Y2AgAuS4 (No. 6)
functional: DFT-PBEsol
remark: doubtful
conduction-band effective mass: 0.31 mₑ

AlB2N2P (No. 119)
functional: DFT-PBEsol
remark: doubtful
average high-frequency dielectric constant: 7.411
orientation-averaged phonon thermal conductivity at 300 K: 68.42 W/(m K)
κ_lat ⊥ c at 300 K: 76.17 W/(m K)
lattice thermal conductivity in the c direction at 300 K: 52.92 W/(m K)
mean κ_lat of the monoisotopic crystal at T = 300 K: 70.34 W/(m K)
n_avg (long-wavelength limit, mean over directions): 2.722

Sn2Ge3Se2TeS2 (Cm)
functional: DFT-r2SCAN
ΔE_f: -0.22 eV/atom

NaBeAs (No. 194), lattice fixed to that of NaBeSb
functional: DD-r²SCANH
computed band gap: 2.12 eV

SrMgGa2Al (No. 119)
functional: PET-OMAD-S (machine-learned potential)
wavenumber of the lowest-lying optical phonon at the Brillouin zone centre (negative if imaginary): 93.02 cm-1

PbZn3S3Te (P3m1)
functional: PET-MAD-S 1.6 (machine-learned potential)
average volume per atom: 25.0 Å³/atom

TaWMo4 (No. 164)
functional: DFT-r2SCAN
density of states N(E) averaged over approximately E_F ± 0.2 eV: 0.433 states/eV per atom
unscreened plasma energy averaged over polarisation directions: 7.377 eV
Drude plasma frequency for light polarized in the basal plane: 7.266 eV
free-carrier plasma energy in the c direction: 7.592 eV
direction-averaged resistivity scaling figure of merit (ρ_0λ): 8.216 10⁻¹⁶ Ω m²
resistivity–mean free path product in the basal plane: 8.449 10⁻¹⁶ Ω m²

NbNiGe (No. 129)
functional: DFT-PBEsol
average volume per atom: 14.0 Å³/atom

β-SrCN2 (R-3m), at 2 GPa
functional: DFT-PBEsol
wavenumber of the lowest-lying optical phonon at the Brillouin zone centre (negative if imaginary): 218.9 cm-1

BaCd2Sb (No. 99)
functional: HISS
average volume per atom: 33.1 Å³/atom

AgNiP (No. 129)
functional: OFR2
average volume per atom: 14.1 Å³/atom

ordered In0.75Ga0.25As (No. 115), +1.5% biaxial strain in (110), no Poisson relaxation
functional: DFT-r2SCAN
⟨d_NN⟩: 2.608 angstrom
shortest As nearest-neighbour distance: 2.531 angstrom
maximum first-shell As–neighbour separation r_max: 2.661 angstrom

SrCaPbSnO6 (No. 7)
functional: DFT-PBEsol
conduction-band effective mass: 0.50 mₑ

ordered BiSbSe0.5S0.5Te2 (No. 10)
functional: SCAN+rVV10
average volume per atom: 31.3 Å³/atom

orthorhombic perovskite barium titanate, +2.25% [100]/[001] shear strain
functional: PET-OMat-S+D3(BJ) (machine-learned potential)
energy relative to the unstrained structure: 1.596 meV per atom
τ: 2.102 GPa

TiTaAl6 (No. 12)
functional: DFT-r2SCAN
average volume per atom: 15.6 Å³/atom

YScO2H2 (No. 115)
functional: vdW-DF2
direction-averaged hole mass m_h (harmonic mean): 1.794 mₑ

TlAuI2 (No. 12), uniaxial [001] strain of +0.5%
functional: DFT-PBEsol
remark: without LO-TO splitting
highest-frequency Γ mode without LO–TO splitting: 200 cm-1

AuBeAs (P63mc)
functional: DFT-r2SCAN
ρ: 9.042 g cm⁻³
⟨d_NN⟩: 2.326 angstrom
a-axis lattice constant: 4.241 angstrom
unit-cell edge length c: 6.625 angstrom
Au-site bond length averaged over the 14 nearest neighbours: 3.135 angstrom

Rb2NaCe3S6 (C2/m)
functional: DFT-PBEsol
computed band gap: 0.00 eV

wurtzite ZnTe (P63mc), +1% biaxial strain in the (11-20) plane
functional: DFT-HSE06
computed band gap: 2.05 eV
expt.: ZnTe (P63mc): band gap 2.3 eV (nanostructure, micro-photoluminescence of single nanowires at room temperature)

NbCo2Zn (No. 225)
functional: DFT-r2SCAN
remark: without LO-TO splitting
highest-frequency Γ mode without LO–TO splitting: 234 cm-1

MgS2 (Pnnm), on the lattice of MgSe2
functional: DFT-r2SCAN
⟨d_NN⟩: 2.336 angstrom
S-site bond length averaged over the 4 nearest neighbours: 2.604 angstrom

CaF2-type cobalt disilicide
functional: SG4
remark: doubtful
density of states N(E) averaged over approximately E_F ± 0.4 eV: 0.322 states/eV per atom

SrNiCuSi (No. 160)
functional: rVV10
computed band gap: 0.00 eV

AuCu2In (I-4m2)
functional: DFT-PBEsol
density of states N(E) averaged over approximately E_F ± 0.2 eV: 0.308 states/eV per atom
mean Fermi speed: 10.15 10⁵ m/s
second-order elastic constant C11: 143.1 GPa
second-order elastic constant C12: 149.8 GPa
second-order elastic constant C13: 119.1 GPa
second-order elastic constant C33: 178.4 GPa

ordered Cd0.5Hg0.5MnTe2 (No. 156)
functional: DFT-HSE06
remark: not the ground state
maximum local spin moment: 4.699 μ_B

Ta2Zr2GeSi (P4mm), on the lattice of Ta2V2GeSi
functional: DFT-PBEsol
remark: without LO-TO splitting
highest-frequency Γ mode without LO–TO splitting: 482 cm-1

Sr2Cu2HgO2Se2 (No. 139)
functional: HISS
bulk modulus K: 72 GPa

paramontroseite vanadium dioxide, +3.6% [001]/[100] shear strain
functional: DFT-r2SCAN
net magnetic moment μ: 0.33 Bohr magnetons per atom

monoclinic arsenic triselenide, uniaxial [001] strain of -3%
functional: r²SCAN+D3(BJ)
average volume per atom: 26.1 Å³/atom
expt.: unstrained As2Se3 (P21/c): volume 25.62 Å³/atom (diffraction)

MgAl2SeS3 (No. 8)
functional: DFT-PBEsol
G_Hill: 21.29 GPa
Young's modulus (Voigt–Reuss–Hill average): 55.37 GPa
highest zone-center phonon frequency of the computed cell: 470.3 cm-1
enthalpy of mixing ΔH_mix from the P-42m end members MgAl2Se4 and MgAl2S4: 3.334 meV per atom
ν (Hill average): 0.300
speed of sound (longitudinal, polycrystalline): 5.263 km s⁻¹